Computed values

At the r2SCAN+U level, Mn2Ba2O5 (No. 40) shows an E_f of -2.56 eV/atom.
At the PBEsol, with independent particles level, NiCoSi4 (No. 166) (gap: HSE06, wavelength: 365, period: 100, width: 30, height: 150) shows a n (film, λ = 365 nm) of 3.21 and a film extinction coefficient at 365 nm of 2.21.
At the Boltzmann equation in r2SCAN level, K2Ca4Si8O21 (P-1) shows a fractional contribution of intermode tunnelling to κph at T = 300 K from the phonon Boltzmann equation in r2SCAN of 45.69 %, a κL,max/κL,min at 300 K (r2SCAN, BTE) of 1.39, a smallest principal value of the lattice thermal conductivity tensor at 300 K calculated with the r²SCAN functional of 1.39 W/mK, a r2SCAN Boltzmann-equation mean phonon linewidth relative to frequency at 300 K of 5.07 % and an orientation-averaged phonon thermal conductivity at 300 K from r²SCAN Boltzmann transport calculations of 1.62 W/mK.
At the DD-r2SCANH with spin-orbit coupling level, ilmenite BiNaO3 shows an Eg^dir − Eg (DD-r2SCANH) of 0.07 eV.
At the r2SCAN level, the (11-28) surface of TbCdSn (P63/mmc) shows an E_vac − EF of 4.04 eV.
According to r2SCAN, Ti2HfGe (No. 63) has a G of 73 GPa and a Young modulus of 185 GPa.
At the r2SCAN level, InZnAgTe3 (No. 21) shows a crystal density of 5.78 g/cm3, an E_hull (compound itself excluded from the hull) of 15 meV atom⁻¹ and a cohesive energy of the solid of 2.68 eV/atom.
As measured, CaBi2 (Cmcm) has a volume of 30.82 Å³/atom (diffraction). According to r2SCAN+rVV10, CaBi2 (Cmcm) has an atomic volume of 30.6 Å³ per atom.